How well do first-principles methods describe RbC2N7O6 (P-1)?

Volume. In the lab it is 13.24 Å³/atom (100 K, diffraction). Calculations give 13.62 Å³/atom with DFT (r2SCAN).